Calculated properties

- chalcopyrite CuGaS2 [I-42d]: HSEsol enthalpy of formation -0.76 eV/atom
- Ag2GeS3 [Cmc21]: LDA enthalpy of formation -0.23 eV/atom [expt.: formation enthalpy -198 kJ/mol (298 K, EMF)]
- LaAu [Pnma]: revPBE enthalpy of formation -0.83 eV/atom
- Ba2NiWO6 [Fm-3m]: r²SCAN0 enthalpy of formation -2.75 eV/atom
- lacunar spinel GaNb4S8: revPBE enthalpy of formation -0.96 eV/atom
- ErPt3 [Pm-3m]: SCAN enthalpy of formation -1.21 eV/atom [expt.: formation enthalpy -370 kJ/mol, or -0.97 eV per atom (give or take 0.019, by direct synthesis calorimetry)]
- SnF4 [I4/mmm]: MS2 enthalpy of formation -2.33 eV/atom [expt.: formation enthalpy -2.463 eV/atom (298.15 K)]
- Cu2MnAl Heusler alloy [Fm-3m]: BEEF-vdW enthalpy of formation -0.16 eV/atom
- Co3S4 [Fd-3m]: vdW-DF2 enthalpy of formation -0.49 eV/atom [expt.: formation enthalpy -360 kJ/mol (298 K, thermochemical tables)]
- TlAgSe2 [P-31m]: r²SCAN-L enthalpy of formation 0.03 eV/atom
- half-Heusler TiNiSn [F-43m]: optB88-vdW enthalpy of formation -0.55 eV/atom
- Ba2V2Te2O11 [P2_1/m]: B3LYP enthalpy of formation -2.34 eV/atom